Computed values

Co3Pd5 [P4/nmm] | DFT (r2SCAN) | net magnetic moment 1.0 μB/atom
ScAl3O6 [R3], (0001) surface | DFT (r2SCAN) | surface energy 1.7 J/m2
As<sub>4</sub>CoFeRhSb [P2<sub>1</sub>/c] | r²SCAN+rVV10 (remark: the magnetic order is undecided) | net magnetic moment 0.4 μB/atom
LuFe4P2 [P4_2/mnm, tetragonal] | DFT (r2SCAN) | density 8.10 g/cm³ | energy above competing phases 34 meV/atom | cohesive energy 4.88 eV/atom | states at Fermi level 0.54 per eV per atom
CaGaSb<sub>2</sub> [R-3m] | DFT (r2SCAN) | formation energy -0.3 eV/atom
Ni<sub>3</sub>PtSi<sub>4</sub> [P2<sub>1</sub>/m] | DFT (r2SCAN) | shear modulus 91 GPa | Young's modulus 235 GPa
BeSb2 [I41/amd] | r²SCAN+rVV10 | density 5.42 g/cm³ | cohesive energy 3.15 eV/atom | states at Fermi level 0.028 per eV per atom
Cu<sub>10</sub>Fe<sub>2</sub>NO<sub>25</sub>Sc<sub>11</sub>Zr [Pm] | r²SCAN+U | lead of the lowest order, collinear or not, over parallel spins 340 meV per magnetic atom
CGeMn<sub>2</sub>Y [Cmcm] | DFT (r2SCAN) | density 6.26 g/cm³ | energy above competing phases 33 meV/atom | cohesive energy 4.87 eV/atom | states at Fermi level 0.46 per eV per atom
Cr<sub>2</sub>CsO<sub>6</sub>Os [P6<sub>3</sub>22] | r²SCAN+U (remark: the magnetic order is undecided) | largest atomic moment 2.43 μB | magnetisation 0.00 T | lead of parallel spins over the best other order -46 meV per magnetic atom
Ru3Pd [Pm-3m] | DFT (r2SCAN) | volume 14 Å³/atom
Ag<sub>3</sub>NbNiO<sub>5</sub> [P-1] | r²SCAN+U | volume 13 Å³/atom
InSe(20-1) surface [C2/m] | r²SCAN+rVV10 | surface energy 0.4 J/m2
B20 CoSi [P213], (110) surface, no spin | DFT (PBEsol) | surface energy 2.4 J/m2
Al<sub>2</sub>CFe<sub>6</sub> [I4/mmm] | DFT (r2SCAN) | density 6.48 g/cm³ | cohesive energy 4.81 eV/atom | states at Fermi level 0.788 per eV per atom
BaC<sub>3</sub>Mg<sub>2</sub>Y<sub>2</sub> [P4/mmm] | DFT (r2SCAN) (remark: the magnetic order is undecided) | net magnetic moment 0.0 μB/atom
Al<sub>2</sub>Ni [Fm-3m] | DFT (r2SCAN) | bulk modulus 123 GPa
SrTe<sub>2</sub>Zn [P4<sub>2</sub>/mmc] | DFT (r2SCAN) | formation energy -1.1 eV/atom
MAB phase AlB<sub>2</sub>Mn<sub>2</sub> [Cmmm] | DFT (r2SCAN) | shear modulus 140 GPa | Young's modulus 314 GPa; vs experiment: shear modulus = 102 GPa (with 9 to 12 vol% of impurity phases, at 300 K, by resonant ultrasound spectroscopy, on a polycrystal), Young's modulus = 243 GPa (with 9 to 12 vol% of impurity phases, at 300 K, by resonant ultrasound spectroscopy, on a polycrystal)
Cu2Ta3NbO11 [C2/c] | hybrid DFT (HSE06) | theoretical least direct gap 2.64 eV
Hf2FeAl3 [P63/mmc] | DFT (r2SCAN) | formation energy -0.5 eV/atom
Ag<sub>4</sub>NiTe<sub>4</sub> [P2<sub>1</sub>/c] | r²SCAN+rVV10 | density 8.09 g/cm³ | energy above competing phases 43 meV/atom | cohesive energy 3.16 eV/atom | states at Fermi level 0.20 per eV per atom
BaCu2S2 [I41/amd], light: 405, lifetime: 1, gap: HSE06, bands: semilocal | HSE06, with r²SCAN's spin-orbit correction | theoretical band gap in the cell 2.70 eV; vs experiment: BaCu2S2 (phase not stated): band gap = 2.3 eV
Zr3Cu5 [Fmm2] | DFT (r2SCAN) (remark: the magnetic order is undecided) | largest atomic moment 0.11 μB | magnetisation 0.02 T | size of the spin polarisation at Fermi level 2 %
BaGa<sub>2</sub>MoS<sub>6</sub> [P6<sub>3</sub>/mcm] | DFT (r2SCAN) (remark: the magnetic order is undecided) | net magnetic moment 0.0 μB/atom
Al<sub>3</sub>NO<sub>5</sub>Ti [P1] | hybrid DFT (HSE06) | theoretical least direct gap 4.68 eV
Cu2Ge2O5 [Cc] | DFT (r2SCAN) | net magnetic moment 0.0 μB/atom
N<sub>2</sub>Ti<sub>2</sub>Y [Immm] | DFT (r2SCAN) | density 5.13 g/cm³ | cohesive energy 6.23 eV/atom | states at Fermi level 0.537 per eV per atom
GeMoO<sub>6</sub>Ti [P-1] | r²SCAN+U | largest atomic moment 1.07 μB | magnetisation 0.00 T | lead of parallel spins over the best other order -105 meV per magnetic atom
B<sub>6</sub>LuMnZr [P6mm] | PBEsol+DMFT at 600 K with a fixed double counting, paramagnetic | paramagnet's gap by DMFT 0.0 eV | largest instantaneous local moment along one axis by DMFT 2.68 μB | paramagnet's largest lasting local moment along one axis by DMFT 2.00 μB
Al<sub>4</sub>Mn<sub>3</sub>Si<sub>2</sub> [C2] | DFT (r2SCAN) | bulk modulus 91 GPa
In<sub>5</sub>Nb<sub>4</sub>Sn<sub>3</sub> [Amm2] | DFT (r2SCAN) | net magnetic moment 0.0 μB/atom